Computed values

## gaseous WF3, name: tungsten trifluoride
r2SCAN-D4//ωB97X-D3(BJ) results
remark: not checked against measurements; includes a large, rough spin-orbit shift; a ground state's spin is unsure
adiabatic IP: 8.28 eV

## baddeleyite (ZrO2), Zr-site Co, dopant-favourable growth limit, (Δμ_Co, Δμ_Zr) = (-1.77, -9.04) eV with respect to the elements
r2SCAN with HSE06 band edges results
remark: not checked against measurements
formation energy (charge -3, Fermi level at VBM): 11.69 eV
midgap formation energy: 1.35 eV

## the gas-phase dissociative ionization e⁻ + Mo(MeCp)(CO) → Mo(CO)⁺ + MeCp + 2 e⁻
ωB97M-V//ωB97X-D3(BJ) results
remark: not checked against measurements; a ground state's spin is unsure
0 K thermochemical threshold energy: 10.22 eV

## gaseous Fe(Me-amd)2, Me-amd: N,N'-dimethylacetamidinato
ωB97M(2)//PBE0-D3(BJ) results
remark: a ground state's spin is unsure
E_T − E_Q: -12.2 kJ/mol
energy of the broken-symmetry singlet relative to the quintet: 42.6 kJ/mol

## α-quartz SiO2 in P3_221, O-site F, C1 geometry, q = -1
r²SCAN results
F-Si bond distance at the defect site: 1.710 Å
total magnetic moment (spin contribution): 0 μB

## Li2PdAl in F-43m
r²SCAN results
a-axis lattice constant: 6.067 Å
observed: a = 6.033 Å (diffraction)

## layered hexagonal (held flat) AlN with Sc on 25% of the cation sites, with the dopants confined to every second basal plane, stress-free, Al36Sc12N48 cell
r2SCAN+rVV10 results
remark: not checked against measurements
relative energy with respect to the wurtzite phase: 130.5 meV per formula unit

## w-Zn0.67Mg0.33O with 12.5% Ga and 6.25% compensating vacancies on the cation sublattice, zero stress, single Zn23Mg16Ga6O48 SQS, monodomain state
HSE results
remark: the same calculation in r2SCAN+rVV10 missed its lab check
piezoelectric charge coefficient (d33): 19.4 pm/V
piezoelectric charge coefficient (d31): -7.8 pm/V
piezoelectric charge coefficient (d15): -8.3 pm/V
d33,f of a substrate-clamped film along the c axis: 10.18 pm/V

## O on an outer site of S in free-standing monolayer TiS3
dielectric-dependent range-separated hybrid r2SCAN results
remark: an unsure charge correction; such values missed their lab check
(0/2-) defect level above the top of the valence band: 1.68 eV
(0/2-) defect level below the bottom of the conduction band: -0.17 eV
ε(0/-2) − E_vac: -4.35 eV

## amorphous InGaZnO4, O atom (neighbours Ga at 1.90 Å (which has 4 O), In at 2.24 Å (5 O), In at 2.25 Å (6 O), In at 2.37 Å (5 O)), defect-free, quenched sample 3, 1 eV broadening, energy scale calibrated to ZnO's measured peak
LAK with a full core hole on r2SCAN geometries results
remark: such values missed their lab check; a learned potential made the glass
O K-edge absorption onset at a cross section of 0.25 Mb: 531.86 eV
spectral centroid E_c of the oxygen K-edge absorption in the range 528 to 548 eV: 538.09 eV
1st peak energy in O K-XANES (of 3 peaks): 533.5 eV
O K-edge absorption peak energy (2nd of 3 peaks): 537.3 eV
O K-edge photoabsorption peak location (no. 3 of 3): 546.0 eV

## Pd5As in C2/m, crystal structure from r²SCAN, cell edges a, b, c in order of increasing length
LAK results
resistivity times electron mean free path (same λ for all states, from the directional mean of the conductivity): 15.6 ×10⁻¹⁶ Ω m²

## gaseous HfCp(NMe2)2, name: (cyclopentadienyl)bis(dimethylamido)hafnium
B2GP-PLYP-D3(BJ)//ωB97X-D3(BJ) results
remark: not checked against measurements
vertical IE: 5.36 eV
adiabatic IP: 5.16 eV

## w-AlN, Al-site Ni
r2SCAN with HSE06 band edges results
remark: such peaks were too low in GaN; this method missed its lab check on levels
free-to-bound emission peak (radiative electron capture, initial q = 0): 2.32 eV

## O vacancy in an O-enriched stack of amorphous SiO2 between W(110) electrodes, 1.8 extra O per nm², N = 8.8×10¹³ cm⁻², a-SiO2 site coordinated to 2 Si, 9.8 Å from the electrode's outermost plane at interface 2
HSE results
remark: one site in one model; not checked against measurements
E_f(E_F,electrode) relative to molecular O2: 5.09 eV
reaction energy for O scavenging from this site by the electrode, interstitial incorporation in its interior (negative = exothermic): 5.95 eV
energy to move O from this site to the nearer interface (negative if favorable): 1.29 eV

## amorphous mixed oxide of indium, gallium and zinc in the atomic proportions 5:1:3, Ga atom (bonded to 4 O at 1.85 to 1.91 Å), pristine structure from quench run 2
LAK on r2SCAN geometries results
remark: such values missed their lab check; a learned potential made the glass
⁷¹Ga C_Q: -12.1 MHz

## reaction RuHF3(g) + e⁻ → RuF3⁺(g) + H⁻(g) + e⁻
PBE0-D3(BJ)//ωB97X-D3(BJ) results
remark: not checked against measurements; a ground state's spin is unsure
0 K thermochemical threshold energy: 12.16 eV